crystal  symmetry  system  method  calculated bandgap energy [eV]  experiment
lead magnesium platinum telluride (Pb₃MgPtTe₅)  R3m  -  DFT-HSE06  0.00  -
ordered ZnSn₀.₅Si₀.₅O₃  R3  -  DFT-HSE06  4.04  -
calcium tin telluride (Ca₂SnTe₃)  C2/m  -  DFT-HSE06  1.57  -
RbO₃Cl  P2₁/m  -  DFT-r2SCAN  6.09  -
Ta2NbVN4  Pmm2  -  HSEsol  0.00  -
Ca2MgO3  Immm  -  GW (G0W0 from r2SCAN)  6.43  -
intermetallic ScNi₂  Fd3̄m  -  DFT-HSE06  0.00  -
aluminum tantalum oxide (AlTaO₄)  Cmmm  -  PBEsol0  4.08  -
lanthanum cobalt iridium germanide (LaCoIrGe₂)  I4̄m2  -  HISS  0.00  -
Re₃SnS₆Se₂  P3m1  -  r2SCAN+D3(BJ)  0.00  -
double perovskite Cs₂AgSbBr₆  -  -  HSEsol  1.57  band gap = 1.64 eV (double perovskite, indirect)
Sr₃Sc₂O₅S  P4/mmm  under biaxial strain of +2.25% in the (001) plane, other dimensions fixed  M08-HX  6.56  -
lithium cadmium gallium telluride (LiCdGaTe₃)  Cm  -  DFT (LDA)  0.73  -
La₃Au₃BiSbPH₃  R3  -  rMS-RPBEl  0.33  -
MgCdO2  R-3m  -  DFT-HSE06  2.87  -
H4PbNCl3  R3  +1.12% shear strain between [1-100] and [0001]  WC  2.64  -
3R-NbSe2  R3m  -1.5% uniaxial strain along [11-20]  HSE06+D3(BJ)  0.00  unstrained NbSe2 (P63/mmc): band gap = 0 eV (a metal, no gap)
Si₃GeSn₂  I4̄m2  (001)-plane biaxial strain: +3%  TASK  0.38  -
intermetallic Au₂In₇Sn  P1  -  HISS  0.00  -
bcc Cr  -  -  PBEsol+DMFT  0.00  band gap = 0 eV (a metal, no gap)
AgInAl3  I4mm  -  DFT-HSE06  0.00  -
titanium oxide (TiO₂)  Pmmn  -  DFT-HSE06  4.70  TiO2 (tetragonal): band gap = 3.05 eV
scandium titanium platinum nitride (ScTi₂PtN)  I4/mcm  -  DFT-PBEsol  0.00  -
intermetallic MgPt₅  Cmmm  +1.5% strain along [100], no Poisson relaxation  HISS  0.00  -